With GGA-PBE, we obtain for Au (space group Fm-3m) a C44 of 26.57 GPa, a Voigt-Reuss-Hill Poisson ratio ν_VRH of 0.436, a polycrystalline longitudinal sound velocity of 3.010 km s⁻¹, an isotropic aggregate VS of 1.011 km s⁻¹ and a Debye temperature derived from elastic moduli of 130.8 K. When it is measured, the C44 is 41.5 GPa (fcc, single crystal, 298 K, adiabatic), the Poisson's ratio is 0.44 (293 K), the longitudinal speed of sound is 3.24 km/s (polycrystal, 295 K), the transverse speed of sound is 1200 m/s (293 K, hard-drawn) and the Debye temperature is 165 K (compiled low-temperature limit).

With GGA-PBE, we obtain for AlNaSi2O6 jadeite a heat of formation of -2.70 eV/atom. Measurements on it find a formation enthalpy of -3012 kJ/mol (jadeite, 298.15 K).

With MS2, we obtain for NbMo (space group Pm-3m) a DOS near EF (about ±0.2 eV) of 0.585 states/eV per atom and an avg. Fermi velocity vF of 8.370 10⁵ m/s.

Calculations on a 2D sheet of ordered In0.5Ga0.5Te with DFT-LDA (remark: doubtful) yield an E_vac − E_VBM of 5.49 eV.

With LDA+SOC, we obtain for a 2D sheet of arsenic(III) telluride (-0.8% in-plane biaxial strain) a theoretical minimum direct band gap of 0.488 eV.

With r²SCAN, we obtain for SnSeTe (space group P3m1, #156) (using the PtSeTe cell parameters) a DOS near EF (about ±0.2 eV) of 0.340 states/eV per atom.

Calculations on GaZnScO4 (space group R3m, #160) (using the ScZnAlO4 cell parameters) with DFT-LDA yield a mean nearest-neighbor separation of 1.919 Å and an average of the 5 shortest interatomic distances from the Ga site of 1.878 Å.

With GGA-PBE, we obtain for GaAgSSe (space group Pc, #7) (P1 chemical order, 50% hetero-pairs) a mean atomic volume of 24.0 Å3/atom.

With GGA-PBE, we obtain for Ta2LiKO6 (space group R32, #155) (remark: doubtful: it includes the strain energy of another functional's geometry) a heat of formation of -2.63 eV/atom.

Calculations on yttrium monoaluminate (space group Imma, #74) (uniaxially strained by +1.5% along [001]) with GGA-PBEsol yield a maximum first-shell Y–neighbour separation r_max of 2.330 Å and an average transverse strain of -0.409 %.

With BLYP, we obtain for manganese diboride (space group P6/mmm, #191) (remark: not the ground state) a lowest optical phonon frequency at Γ (imaginary shown as negative) of 328.8 1/cm.

Calculations on Sr2SbCl (space group P3m1, #156) with HSE06@PBE yield a theoretical minimum direct band gap of 1.811 eV.

Calculations on Al2Ga4P5As (space group Cm, #8) ((001)-plane biaxial strain: -1%) with GGA-PBEsol yield a theoretical band gap of 1.25 eV.

With SevenNet-l3i5 (machine-learned potential), we obtain for MoWCo2O8 (space group P2, #3) a mean atomic volume of 11.4 Å3/atom.

With GFN1-xTB (tight binding), we obtain for Ge5C3 (space group P-43m, #215) a mean atomic volume of 15.3 Å3/atom.

Calculations on Re2YSiC (space group Cmcm, #63) with vdW-DF-cx yield a DOS near EF (about ±0.2 eV) of 0.446 states/eV per atom.

With SevenNet-l3i5 (machine-learned potential), we obtain for Cs2LiOs2O6 (space group R-3) (remark: doubtful: it relaxed to a cell whose proportions differ from the given one's by over 8%; without LO-TO splitting) a top zone-centre optical mode of 563 1/cm.

With SCAN, we obtain for Ag2SeBr6 (space group Fm-3m) a theoretical band gap of 1.37 eV.

Calculations on SbGaAs2 (space group R3m, #160) with GGA-PBEsol (remark: without LO-TO splitting) yield a top zone-centre optical mode of 269 1/cm.

Calculations on PbRb2SeSO6 (space group R-3m, #166) (using the Rb2CdSeSO6 cell parameters) with LAK yield a theoretical band gap of 4.12 eV.

Calculations on Sn2NiPdCu4 (space group Pmm2, #25) ((001)-plane biaxial strain: -2%) with GGA-PBEsol yield a maximum first-shell Pd–neighbour separation r_max of 2.926 Å and a strain perpendicular to the (001) plane of 2.542 %.

With PET-OMat-S (machine-learned potential), we obtain for InGa3N4 (space group P-43m) (remark: without LO-TO splitting) a top zone-centre optical mode of 630 1/cm.

With PET-OMat-S+D3(BJ) (machine-learned potential), we obtain for PdSr2O3 (space group Immm, #71) (uniaxially strained by +1% along [001]) (remark: without LO-TO splitting) a top zone-centre optical mode of 631 1/cm.

Calculations on NbHf2IrO8 (space group Cmm2, #35) with MACE-MPA-0 (machine-learned potential) yield a mean atomic volume of 12.3 Å3/atom.